r2SCAN+rVV10 run on Ba3YScS6 in R-3c, (11-20) surface, ending in 2 Ba over 2 S finished: computed Eg(surface) = 2.38 eV
DFT-HSE06 run on zinc-blende InP in F-43m, S on P's site next to a vacancy of P (remark: at or just beyond a band edge in HSE06) finished: ε(4+/2+) − Ev = -0.07 eV, Ec − ε(4+/2+) = 1.42 eV
DFT-HSE06 run on B4 Bi1 Cr3 O12 in #155, (101̄1) face, outermost layer O, subsurface O and Cr, from the bulk band edges finished: CBM depth below vacuum = 2.9 eV
r2SCAN+rVV10 run on hafnium(IV) sulfide in #166 finished: area-normalized exfoliation energy = 17.1 meV/Å^2, energy of exfoliation = 65 meV per atom, exfoliation energy for a more favorable stacking order = 18.0 meV/Å^2
r2SCAN+rVV10 with HSE06 band edges run on S3 Se1 W2 in #6, Re substituting for W, site 1b at 0.49 0.5 1.0, in the growth that favours it most finished: formation energy with the Fermi level at midgap = 0.97 eV
DFT-r2SCAN run on In3 La12 Mg1 in #123, (001) face, outermost layer 2 La, subsurface LaIn, 2 La, LaIn, 2 La and LaIn and, on the other side, outermost layer LaMg, subsurface 2 La finished: averaged surface energy E_surf = 0.76 J/m^2, isotropic part of the mean tensile surface stress = 0.4 N/m
DFT-HSE06 run on Rb2 Se2 in #189, (112̄0) face, outermost layer 2 Rb, subsurface Rb and 6 Se, from the bulk band edges finished: valence band maximum below the vacuum level = 3.4 eV
r2SCAN+rVV10 run on Ga1 In3 Sb4 in #215, (110) face, outermost layer InGaSb₂, subsurface Sb, from the bulk band edges finished: CBM depth below vacuum = 4.6 eV
r2SCAN+rVV10 run on Nb2MoS6 in C2/m finished: area-normalized exfoliation energy = 22.9 meV/Å^2, energy of exfoliation = 74 meV per atom, exfoliation energy for a more favorable stacking order = 24.8 meV/Å^2, N(EF) of the monolayer = 0.25 per eV per atom, monolayer band overlap = 0.16 eV
r2SCAN with HSE06 band edges run on B1 F1 N2 Sr2 in #62, O substituting for N, site 4c at 0.32 0.25 0.73, in the growth that favours it most (remark: further charges may be stable) finished: formation energy with the Fermi level at midgap = 0.22 eV
DFT-r2SCAN run on CsCl-type TiRh, (111) face, outermost layer half a layer of Rh, subsurface Ti finished: electron work function = 3.8 eV
DFT-r2SCAN run on Gd1 O3 Ti1 in #62 finished: saturation magnetic polarisation Js = 1.19 T [expt.: saturation moment per atom = 1.2 μB (single crystal, magnetometry)]